{"formula": "monoclinic Sn₄GeC₃", "sg": "Cm", "xc": "r2SCAN meta-GGA", "volume per atom [Å³ per atom]": 19.2}
{"formula": "PdPt7Zn3", "sg": "Cm", "xc": "PET-OMAD-S (machine-learned potential)", "volume per atom [Å³ per atom]": 14.5}
{"formula": "monoclinic CdZn₂STe₂", "sg": "Cm", "xc": "vdW-DF-C09", "volume per atom [Å³ per atom]": 27.5}
{"formula": "monoclinic InAl₂PSb₂", "sg": "Cm", "xc": "GGA-PBEsol", "volume per atom [Å³ per atom]": 27.8}
{"formula": "Pt2AgCuAl4", "sg": "Pmm2", "xc": "r2SCAN meta-GGA", "volume per atom [Å³ per atom]": 14.8}
{"formula": "Ag", "sg": "Fm-3m", "xc": "r2SCAN meta-GGA", "volume per atom [Å³ per atom]": 17.3, "observed": "volume = 16.87 Å³/atom (diffraction)"}
{"formula": "BiTe2Br4", "sg": "P-1", "xc": "r2SCAN+rVV10", "volume per atom [Å³ per atom]": 35.2}
{"formula": "orthorhombic Fe₃Ni₄", "sg": "Immm", "xc": "EAM (force field)", "volume per atom [Å³ per atom]": 10.5}